{"compound": "ZnPd5Br2", "system": "sheet", "method": "r2SCAN meta-GGA", "work function [eV]": 5.22}
{"compound": "Co", "space_group": "Fm-3m", "method": "SevenNet-0 (machine-learned potential)", "volume [Å³/atom]": 10.9, "experiment": "volume = 11.13 Å³/atom (diffraction)"}
{"compound": "tantalum(IV) selenide", "space_group": "P63/mmc", "system": "at p = 2 GPa", "method": "r2SCAN+rVV10", "density of states within about 0.2 eV of the Fermi level [states/eV per atom]": 0.764}
{"compound": "Cu7GeSi", "space_group": "P3m1", "system": "on the lattice of Co7GeSi", "method": "GGA-PBE", "density of states within about 0.2 eV of the Fermi level [states/eV per atom]": 0.232}